crystal  space group  case  functional  result  measured
ScCd3AlO6  R3m  -  DFT (LDA)  electron effective mass 0.24 m0  -
mercury(II) molybdate  C2/c, monoclinic  -  hybrid DFT (HSE06)  calculated lowest direct bandgap 3.840 eV  -
AgZn₂AlO₄  I-42m, tetragonal  -  DFT (r2SCAN)  hole conductivity effective mass (directional harmonic mean) 2.214 m0  -
iron(II) sulfide  P4/nmm, tetragonal  uniaxially strained by -1% along [100]  HSE06+D3(BJ)  calculated energy gap 0.0 eV  FeS (P-62c): band gap = 0.1 eV (p-type)
ordered W₀.₇₅Mo₀.₂₅Se₂  P-6m2, hexagonal  biaxial ε_∥ = +2.4%, (0001) plane  r2SCAN+rVV10  mean atomic volume 21 Å^3/atom  -
Li₆InSn  P-6m2, hexagonal  -  r2SCAN+D3(BJ)  mean atomic volume 18 Å^3/atom  -
InAl₃AsSb₃  Pm, monoclinic  -  TM  calculated energy gap 0.4 eV  -
cubic BAs  F-43m  -1% uniaxial strain along [001]  PET-OMAD-S+D3(BJ) (machine-learned potential)  lattice thermal conductivity at room temperature, averaged over x, y and z 636.2 W/(m·K); lattice thermal conductivity κ_⊥ (normal to c) at room temperature 648.7 W/(m·K); lattice contribution to the c-axis thermal conductivity at room temperature 611.2 W/(m·K); orientation-averaged phonon thermal conductivity at room temperature for isotopically pure material 679.5 W/(m·K)  unstrained BAs (F-43m): thermal conductivity = 1160 W/(m K) (295 K, time-domain thermoreflectance); unstrained BAs (cubic, F-43m): thermal conductivity = 1300 W/(m K); unstrained BAs (zincblende, F-43m): thermal conductivity = 1180 W/(m K) (single crystal, 298 K, isotopically pure 11B, highest of many spots, time-domain thermoreflectance)